Calculated properties

Crystal, Space group, System, Functional, Remark, Result, experimental value
Tm3AlO6(21-31) surface, R-3, -, r2SCAN meta-GGA, 4f levels left out, valence band maximum below the vacuum level 5.46 eV, -
SnCl4, P21/c, (10-2) surface, r²SCAN+rVV10, -, E_surf 0.10 J/m2, -
Gd6CrO12, R-3, -, r2SCAN meta-GGA, -, G 61 GPa; elastic modulus 161 GPa, -
CaTi5O11, Pnma, -, "the study of doping limits (r²SCAN, against HSE06's band edges)", -, n-type pinning energy below the CBM -0.21 eV; p-type doping limit relative to the valence band maximum 1.53 eV, -
PbZr2O6, Pbca, -, HSE06 hybrid DFT, -, calculated direct gap E_g^dir 2.21 eV, -
MgZnBe2Se4, Pc, carriers: holes, "HSE06 with spin-orbit coupling where it matters, at 300 K", -, hole density-of-states effective mass (HSE06) 0.78 mₑ, -
BaNb6O7, Cmmm, -, r2SCAN meta-GGA, -, magnetic moment per atom 0.00 μB/atom, -
Ti2TaAuC2, P63/mmc, -, r2SCAN meta-GGA, -, D_calc 10.63 g/cm³; energy above the lowest-energy combination of other phases 2 meV per atom; E_coh 6.81 eV atom⁻¹; electronic density of states at the Fermi level N(E_F) 0.36 per eV per atom, -
BaPtO3, C2/m, -, r2SCAN meta-GGA, -, cell volume per atom 15.4 Å³ per atom, -
Zr5Hg2Pb2C2N2, P-3m1, -, r2SCAN meta-GGA, -, cell volume per atom 17.7 Å³ per atom, -
TiInB, P-3m1, -, r2SCAN meta-GGA, -, D_calc 6.54 g/cm³; energy above the lowest-energy combination of other phases 96 meV per atom; E_coh 5.02 eV atom⁻¹; electronic density of states at the Fermi level N(E_F) 0.52 per eV per atom, -
Ti4Ge3(310) surface, I-43d, -, GGA-PBEsol, -, E_surf 1.93 J/m2, -
Mn3CoSi4, R3, -, r2SCAN meta-GGA, -, mean E_vac for a set of vacancies 1.09 eV, -
Mg3BSb3, P63/m, -, r²SCAN+rVV10, -, heat of formation 0.01 eV atom⁻¹, -
W2As3S4, P312, -, vdW-DF-cx, -, D_calc 6.18 g/cm³; energy above the lowest-energy combination of other phases 40 meV per atom, -
NaAlThO4, Pnma, -, HSE06 hybrid DFT, -, heat of formation -3.14 eV atom⁻¹, -
GaRhSiO5, Pnnm, -, r2SCAN meta-GGA, -, calculated VBM–CBM gap 1.29 eV, -
Pt2Zn(101) surface, P2/m, -, r2SCAN meta-GGA, -, E_surf 1.52 J/m2, -
LuIr2B2(001) surface, I4/mmm, "same facet, different termination", GGA-PBEsol, -, E_surf 2.13 J/m2, -
Bi2Zr9N6, P-31m, -, r2SCAN meta-GGA, -, cell volume per atom 16.4 Å³ per atom, -
TaCo4Al3(101) surface, I4/mmm, -, r2SCAN meta-GGA, -, electron work function 4.52 eV, -
CaHf(BO3)2, R-3, -, HSE06 hybrid DFT, -, magnetic moment per atom 0.00 μB/atom, -
CaZrO3, R-3, -, r2SCAN meta-GGA, -, bulk modulus B 138 GPa, CaZrO3 (Pnma): bulk modulus = 154 GPa (high-pressure diffraction)
orthorhombic NbO(PO4), -, -, HSE06 hybrid DFT, -, calculated VBM–CBM gap 3.76 eV, -
Al24SnGe4TcO48, C2, -, r2SCAN meta-GGA, -, G 104 GPa; elastic modulus 264 GPa, -
Y2Mg11Si, P4/nmm, -, r2SCAN meta-GGA, -, D_calc 2.42 g/cm³; energy above the lowest-energy combination of other phases 73 meV per atom; E_coh 2.37 eV atom⁻¹; electronic density of states at the Fermi level N(E_F) 0.48 per eV per atom, -
BaSrSb2O6, R3, (0001) surface, r2SCAN meta-GGA, -, E_surf 0.38 J/m2, -
Na4Cu2SbP, Amm2, -, r2SCAN meta-GGA, -, bulk modulus B 32 GPa, -
Bi2SeS2(100) surface, P21/m, -, r²SCAN+D4, -, E_surf 0.21 J/m2, -
ZrFeCo, Imma, (211) surface, r2SCAN meta-GGA, -, electron work function 3.87 eV, -
LiY2CuSe4, Pmc21, -, r2SCAN meta-GGA, -, cell volume per atom 24.1 Å³ per atom, -
WAlSi, Fdd2, (110) surface, r2SCAN meta-GGA, -, electron work function 4.48 eV, -